Simulation summary

AlSc2N3 (No. 139), (001) face, 6.5 Å film; GGA-PBEsol; electron affinity χ: 2.4 eV
β-copper aluminum oxide, (100) face, 10.4 Å film; PBEsol+U; electron affinity χ: 4.2 eV
AlInN2 (No. 156), (11-20) face, 10.0 Å film; HSE06@PBE; electron affinity χ: 4.1 eV
4H-tin disulfide, freestanding sheet, 1 layer; PBE+D3(BJ); electron affinity χ: 5.2 eV; vs expt.: SnS2 (P-3m1): electron affinity 4.16 eV (single crystal, 300 K, slight surface contamination, possible band bending, XPS and IPES)
Al2GaSb3 (No. 44), (010) face, 19.6 Å film; HSE06@PBE; electron affinity χ: 3.8 eV
Bi2O2Se (I4/mmm), (101) surface, 3.7 Å film; LAK; electron affinity χ: 3.3 eV
4H-PbI2 (P63mc), sheet, 1 layer; PBEsol+D3(BJ); electron affinity χ: 3.6 eV
CdGeAs2, (110) film, about 8 Å thick (on the ordered crystal's own axes); PBE+D3; electron affinity χ: 4.2 eV
rock-salt SrTe (Fm-3m), (110) surface, 9.4 Å film; PW91; electron affinity χ: 2.6 eV; vs expt.: SrTe (Fm-3m): electron affinity 2.4 eV (temperature dependence of conductivity and thermionic emission)
Hg4CdS5 (No. 44), (100) face, 6.2 Å film; HSE; electron affinity χ: 4.3 eV
Ga2SeS (No. 156), freestanding sheet, 3 layers; optB88-vdW (remark: doubtful); electron affinity χ: 4.1 eV
CdSe (Fm-3m), (110) surface, 4.0 Å film; GGA-PBE; electron affinity χ: 4.2 eV; vs expt.: CdSe (hexagonal, P63mc): electron affinity 4.95 eV
HfO2 (P42/nmc), (100) surface, 3.6 Å film; GGA-PBE; electron affinity χ: 2.0 eV; vs expt.: HfO2 (phase not stated): electron affinity 2.5 eV
NbBiTe4 (No. 74), (110) face, 5.7 Å film; AM05; electron affinity χ: 4.4 eV
rock-salt PbTe (Fm-3m), (001) surface, 16.1 Å film; PW91; electron affinity χ: 3.6 eV; vs expt.: PbTe (cubic, Fm-3m): electron affinity 4.6 eV (298 K)
Ge2N2O (No. 36), (010) face, 11.6 Å film; GGA-PBEsol; electron affinity χ: 4.8 eV
beta-cristobalite silica (No. 122), (110) face, 10.6 Å film; GGA-PBE; electron affinity χ: 4.0 eV; vs expt.: SiO2 (amorphous): electron affinity 0.9 eV (300 K, approximate)
zinc-blende aluminum phosphide (No. 216), (110) face, 11.7 Å film; PBE+D3(BJ); electron affinity χ: 4.5 eV
Al2NP (P3m1), (11-20) surface, 5.2 Å film; HSE06+D3(BJ); electron affinity χ: 3.6 eV
Bi2OS2 (No. 129), freestanding sheet, 2 layers; optB88-vdW; electron affinity χ: 4.6 eV
SnSeS (No. 74), (110) face, 5.4 Å film; r²SCAN; electron affinity χ: 4.7 eV
beta-Ge3N4 (P63/m), (0001) surface, 4.7 Å film; PBE+D3(BJ); electron affinity χ: 5.7 eV
zinc-blende gallium phosphide (No. 216), (110) face, 11.6 Å film; GGA-PBE; electron affinity χ: 4.2 eV; vs expt.: electron affinity 3.45 eV (single crystal, (110) face, cleaved surface, approximate preliminary value, photoemission)
rock-salt silver chloride (No. 225), (001) face, 5.6 Å film; PBE0@PBE; electron affinity χ: 3.7 eV; vs expt.: AgCl (Fm-3m): electron affinity 3 eV